Computed values

[DFT (r2SCAN)] monoclinic bismuth oxide (Bi2O3) (space group P21/c, no. 14): D_calc = 8.34 g/cc, E_compound − E_competing phases = 29 meV/atom, cohesive energy of the solid = 3.84 eV/atom [experiment: density = 9.37 g/cm³ (bismite), cohesive energy = 3.61 eV per atom (heats of formation)]
[r2SCAN+rVV10] cubic intermetallic ScNi3 (space group Pm-3m, no. 221): D_calc = 7.49 g/cc, cohesive energy of the solid = 5.10 eV/atom, density of states at the Fermi energy = 0.707 per eV per atom
[DFT (r2SCAN)] tetragonal intermetallic MgMn3CoNi3 (space group P4/nmm, no. 129): G = 94 GPa, Young modulus = 234 GPa
[r2SCAN+rVV10] triclinic CuPI5 (space group P1, no. 1): formation energy from the elements = -0.06 eV/atom
[DFT (r2SCAN)] tetragonal nickel palladium thallium hydride (NiPd11Tl4H3) (space group P4mm, no. 99) (remark: the magnetic order is undecided): total magnetic moment per atom = 0.03 Bohr magnetons per atom
[DFT (r2SCAN)] MnAs (space group P63/mmc): formation energy from the elements = -0.41 eV/atom [experiment: MnAs (kaneite, P63/mmc): formation enthalpy = -57.3 kJ/mol, or -0.297 eV/atom (single crystal, 298.15 K)]
[vdW-DF3-opt2] GeSbTe (space group P-3m1): formation energy from the elements = -0.04 eV/atom
[DFT (r2SCAN)] monoclinic indium vanadium oxide (InVO4) (space group P21/c, no. 14): V/N = 11.3 Å³ per atom [experiment: InVO4 (Cmcm): volume = 13.53 Å³/atom (diffraction)]
[DFT (r2SCAN)] monoclinic ScGeO5B (space group Cc, no. 9): V/N = 10.0 Å³ per atom
[DFT (r2SCAN)] hexagonal Cu5Ca6PS7 (space group P63/mmc, no. 194): D_calc = 3.67 g/cc, E_compound − E_competing phases = 33 meV/atom, cohesive energy of the solid = 4.52 eV/atom, density of states at the Fermi energy = 0.02 per eV per atom
[DFT (r2SCAN)] CaMnO3 (space group Pnma): D_calc = 4.64 g/cc, E_compound − E_competing phases = 5 meV/atom, cohesive energy of the solid = 5.39 eV/atom
[hybrid DFT (HSE06)] Ca2Al2SiO6(OH)2 (space group I-42m): calculated lowest direct bandgap = 6.53 eV